First-principles data

compound  symmetry  system  functional  remark  result  observed
PbZnS2  P6_3mc  -  PBE  -  direction-averaged hole mass m_h (harmonic mean) 0.672 m₀  -
ordered PbHf0.5Ti0.5O3  P4/mmm  -  r2SCAN  -  theoretical minimum direct energy gap 2.804 eV  -
CdInAlO4  R3m  (11-20) biaxial strain, ε_∥ = +1.6%, ε_⊥ = 0  PBEsol  -  ⟨d_NN⟩ 2.021 angstrom; d_min(O–first shell) 1.869 angstrom; maximum first-shell bond length around oxygen 2.246 angstrom  -
BaAg2GeS4  I-42m  (001)-plane biaxial strain: +2%  PBE  -  average volume per atom 25.0 A^3/atom  unstrained BaAg2GeS4 (I-42m): volume 23.36 Å³/atom (diffraction)
Cd2TeSe  P-4m2  -3.6% biaxial strain in the (110) plane  Stillinger-Weber (force field)  -  strain energy 20.28 meV per atom; avg. in-plane stress (+ = tension) -3.042 GPa  -
ordered CdS0.5Se0.5  P-4m2  +3.6% [100]/[001] shear strain  PBE0@PBE  -  theoretical minimum direct energy gap 2.311 eV  -
PbZn2PSb  P4mm  with the lattice vectors of PbZn2PAs  PBEsol  -  theoretical VBM–CBM gap 0.00 eV  -
GeSb2SeTe3  R3m  (0001)-plane biaxial strain: -1.5%  rVV10  -  length of lattice vector a 4.225 angstrom; cell parameter along the c axis 41.96 angstrom; mass density 5.974 g cm⁻³; ⟨d_NN⟩ 2.956 angstrom; d_min(Sb–first shell) 2.865 angstrom; maximum first-shell bond length around antimony 3.218 angstrom  -
BaMnSb2  I4/mmm  -0.75% uniaxial strain along [110]  r2SCAN  -  magnetic moment 0.00 Bohr magnetons per atom  -
VWO5  Pmn2_1  (001)-plane biaxial strain: +2.4%  LAK  -  magnetic moment 0.14 Bohr magnetons per atom  -
In7N2P3As2  Imm2  -  PET-OMat-S (machine-learned potential)  -  isotropic shear modulus μ (Hill approximation) 31.40 GPa; E_Hill 81.17 GPa; Poisson's ratio (Voigt–Reuss–Hill average) 0.293; calculated Vickers hardness (empirical relation) 4.741 GPa; polycrystalline longitudinal sound velocity 4.478 km s⁻¹; transverse elastic wave velocity in the polycrystal 2.424 km s⁻¹  -
WMo5  P2/m  -0.5% [100] uniaxial strain  PBEsol  -  average volume per atom 15.4 A^3/atom  -
VNbO4  I-4m2  +1% biaxial strain in the (001) plane  PBEsol  -  relative change in the (001) interplanar spacing -2.013 %  -
HfSnSe4  -  isolated sheet  WC  -  N(E) within ~0.2 eV of E_F 0.212 states/eV per atom  -
RuCuAl4  P4/mmm  (110)-plane biaxial strain: -1.5%  PBEsol  -  length of lattice vector a 4.273 angstrom; cell parameter along the c axis 5.310 angstrom; mass density 4.669 g cm⁻³; ⟨d_NN⟩ 2.509 angstrom; d_min(Ru–first shell) 2.506 angstrom; maximum first-shell bond length around ruthenium 2.655 angstrom  -
Ba2CaSn3O9  Cmmm  with the lattice vectors of Ba2CaTi3O9  PBE  -  ⟨d_NN⟩ 2.163 angstrom; mean distance between the Sn site and its first-shell neighbors 2.003 angstrom  -
Ta3VO10  Pm  +0.8% biaxial strain in the (001) plane  PBEsol  doubtful: the cells may differ in a second way, such as a distortion that only some of them made, so their differences needn't come from the stated change  cell parameter along the c axis 12.64 angstrom; mass density 6.629 g cm⁻³; ⟨d_NN⟩ 1.862 angstrom; d_min(Ta–first shell) 1.850 angstrom; maximum first-shell bond length around tantalum 2.225 angstrom; relative change in the (001) interplanar spacing -0.596 %  -
tungstenite (WS2)  P6_3/mmc  -1.5% [11-20] uniaxial strain  r²SCAN+D3(BJ)  -  frequency of the lowest Γ-point optical mode (negative values denote imaginary frequencies) 25.67 cm-1  -
La2LuAl3O9  Cmmm  pressure: 3 GPa  r2SCAN  -  length of lattice vector a 5.275 angstrom; unit-cell parameter b 15.80 angstrom; cell parameter along the c axis 3.724 angstrom; mass density 7.252 g cm⁻³; ⟨d_NN⟩ 2.006 angstrom; d_min(Al–first shell) 1.852 angstrom  -
Sn2Si2CGe3  Pm  -  PBE+D3  -  N(E) within ~0.2 eV of E_F 0.039 states/eV per atom  -
CuAuSn8  C222  -  PBE  doubtful  N(E) within ~0.2 eV of E_F 0.487 states/eV per atom  -
ordered VSn0.5Ge0.5H  Pmm2  -  PET-OMat-S (machine-learned potential)  -  bulk modulus B 125 GPa  -
ordered GaP0.6As0.2Sb0.2  Cm  -  r2SCAN  -  E_f -0.40 eV per atom  -
ScIn2AlO6  Cm  -  r2SCAN  -  theoretical minimum direct energy gap 2.729 eV  -